Computed values

With r2SCANh, we obtain for ScAl4N5 [I-4m2] (-2.25% uniaxial strain along [100]) a calculated band gap of 3.69 eV. When Al0.8Sc0.2N (alloy, P63mc) is measured, the band gap is 5.0 eV (film, absorption edge from spectroscopic ellipsometry).
With PET-MAD-S 1.6 (machine-learned potential), we obtain for LiAlF4 [Cmmm] a formation energy of -3.64 eV per atom.
With GGA-PBEsol, we obtain for RuIn3 [P42/mnm] (-2.4% biaxial strain in the (110) plane) a volume of 21.4 Å³ per atom.
With r²SCAN, we obtain for KTlPb2Cl6 [R3] (+1% biaxial strain in the (10-10) plane) an energy relative to the unstrained cell of 0.349 meV/atom and a mean in-plane stress, positive in tension of 0.171 GPa.